Computed values

## TiPbZnMgO6 (space group R3, No. 146), at the lattice parameters of MgZnPbMnO6
r2SCAN meta-GGA results
calculated minimum direct energy gap: 2.452 eV

## Ga2TaBiO8 (space group Cmmm), at 6 GPa
B3LYP results
calculated minimum direct energy gap: 2.200 eV

## SnCaTeO6 (space group P312, No. 149), uniaxial strain ε = +1% along [1-100]
HSE06 hybrid DFT results
calculated minimum direct energy gap: 4.860 eV
hole eff. mass (directional harmonic avg.): 3.725 m0
E_strain: 0.642 meV per atom
longitudinal stress in uniaxial tension (+) or compression (−): 1.894 GPa

## AgCuY2Se4 (space group Pm, No. 6), ε_biax = -1.2% in the (001) plane
DFT (PBEsol) results
calculated minimum direct energy gap: 1.261 eV

## CuCsF6 (space group R-3, No. 148), under biaxial strain of +1.5% in the (10-10) plane, other dimensions fixed
DD-RSH-CAM results
calculated minimum direct energy gap: 6.286 eV

## Ti3S2SeTe3 (space group R3), on the lattice of Hf3S2SeTe3
HSEsol results
calculated minimum direct energy gap: 0.467 eV

## C10H8I2N2Pt (space group C2/c, No. 15), at a pressure of 4 GPa
HSE03 results
calculated minimum direct energy gap: 2.020 eV

## SnHf2SiO8 (space group Cmm2, No. 35)
HSE03 results
calculated minimum direct energy gap: 4.473 eV

## C9H3Cl2NO2S (space group C2/c), at 1.5 GPa
DD-r2SCANH results
calculated minimum direct energy gap: 4.926 eV

## ordered Hf0.75Ti0.25O2 (space group R-3m, No. 166), at a pressure of 16 GPa
rSCAN results
calculated minimum direct energy gap: 2.550 eV

## Rb2AsGeH (space group P21/m)
sX-LDA results
calculated minimum direct energy gap: 0.523 eV

## CdBe2S3 (space group Cc), on the lattice of MgBe2S3
DFT-LDA results
calculated minimum direct energy gap: 3.013 eV

## Se3Te2 (space group Cc), +2.4% biaxial strain in the (001) plane
MGGAC results
calculated minimum direct energy gap: 1.678 eV
measured: Te0.4Se0.6 (alloy, P3121): band gap = 1.25 eV (film, transmittance and reflectance)

## CClSb (space group I4mm, No. 107), at a pressure of 1.5 GPa
r2SCAN+D3(BJ) results
calculated minimum direct energy gap: 2.072 eV

## TaMg2N3 (space group Cmce, No. 64)
HSE06 hybrid DFT results
calculated minimum direct energy gap: 2.713 eV

## C5FeO5 (space group C2/c, No. 15), at a pressure of 1.5 GPa
M11-L results
calculated minimum direct energy gap: 3.327 eV

## lanthanum yttrium oxide (space group R-3, No. 148)
HSE06 hybrid DFT results
calculated minimum direct energy gap: 5.941 eV
hole eff. mass (directional harmonic avg.): 1.441 m0

## C7H3IN4 (space group P21), at 4.5 GPa
HSE06+D3(BJ) results
calculated minimum direct energy gap: 3.136 eV

## CaNiCl6 (space group R-3)
PBEsol+U results
calculated minimum direct energy gap: 0.743 eV

## ordered GaSb0.25As0.75 (space group P63mc, No. 186), at the lattice parameters of Ga4SbP3
HSE06 hybrid DFT results
calculated minimum direct energy gap: 1.223 eV
measured: GaSb0.25As0.75 (alloy, F-43m): band gap = 1.08 eV (film, 300 K, photoemission)

## LiVO3 (space group R-3)
r2SCANh results
calculated minimum direct energy gap: 3.892 eV
median optical transition energy E_med: 7.091 eV
measured: LiVO3 (C2/c): band gap = 3.1 eV (powder, 295 K, diffuse reflectance)

## C10H8N2O2 (space group P21/c, No. 14)
HSE06+D3(BJ) results
calculated minimum direct energy gap: 4.026 eV

## GaCdSiN3 (space group Cc, No. 9), at the lattice parameters of ZnGaSiN3
DD-r2SCANH results
calculated minimum direct energy gap: 4.667 eV
median optical transition energy E_med: 10.72 eV

## Mg3P2O8 (space group Cmce), +2% biaxial strain in the (001) plane, other dimensions held
r2SCAN meta-GGA results
calculated minimum direct energy gap: 5.951 eV